Computed values

- orthorhombic ZnBiCl (#63): r2SCAN+D3(BJ) (remark: without LO-TO splitting) maximum zone-center phonon frequency (no LO-TO splitting) 224 cm⁻¹
- rhombohedral vanadium monoxide (VO) (#166): SOGGA mean density of states in a window of roughly ±0.2 eV centred on EF 0.682 states/eV per atom, average vF 4.710 10⁵ m/s
- orthorhombic ZrPd3Au2 (#65), under biaxial strain of +2% in the (001) plane: GGA-PBEsol (remark: without LO-TO splitting) maximum zone-center phonon frequency (no LO-TO splitting) 193 cm⁻¹
- CsCdBi (P4/nmm), +5.4% shear strain between [100] and [001]: r²SCAN (remark: without LO-TO splitting) maximum zone-center phonon frequency (no LO-TO splitting) 121 cm⁻¹
- Ca2AuO2I (R-3m): r²SCAN harmonic average of the effective mass of holes over crystal directions 0.587 m0
- gamma′-TiCo3, under biaxial strain of -0.75% in the (001) plane: r²SCAN (remark: doubtful; without LO-TO splitting) maximum zone-center phonon frequency (no LO-TO splitting) 306 cm⁻¹
- Ti2ZnN (P63/mmc): r²SCAN enthalpy of formation -1.15 eV atom⁻¹
- rhombohedral Hg4Mg3Se2Te5 (#160): PET-OMat-S (machine-learned potential) enthalpy of formation -0.50 eV atom⁻¹
- PNO (I212121), +1.6% uniaxial strain along [100], other dimensions held: r2SCAN+D4 (remark: without LO-TO splitting) maximum zone-center phonon frequency (no LO-TO splitting) 1285 cm⁻¹
- NaAlSe2 (I4/mcm): GW (G₀W₀@HSE06) computed minimum direct band gap 4.282 eV
- orthorhombic-II hafnium oxide: HSE average volume per atom 9.9 Å^3/atom; vs lab value: HfO2 (P21/c): volume 11.53 Å³/atom (diffraction)
- hexagonal Nb4ZnAlN2 (#187): r2SCAN+D3(BJ)-ATM+SOC enthalpy of formation -0.73 eV atom⁻¹
- orthorhombic TaVIr2O8 (#71), under biaxial strain of -1% in the (001) plane: r2SCAN+rVV10 mean density of states in a window of roughly ±0.4 eV centred on EF 0.302 states/eV per atom, spin polarization near EF 23.54 %, maximum spin magnetic moment on a single atom 1.026 μB
- Ca2PtPd (Fm-3m): r²SCAN Poisson's ratio νH in the Hill approximation 0.347, longitudinal wave velocity of the polycrystalline aggregate 3.712 km/s, S-wave velocity of the polycrystalline material 1.796 km/s, θD^el 217.3 K
- Zn3HgSSeTe2 (Cm): PET-OMAD-S (machine-learned potential) average volume per atom 25.7 Å^3/atom
- SrCaY2Au4Zn4 (C2/m), +1.2% biaxial strain in the (001) plane: HSE computed band-gap energy 0.00 eV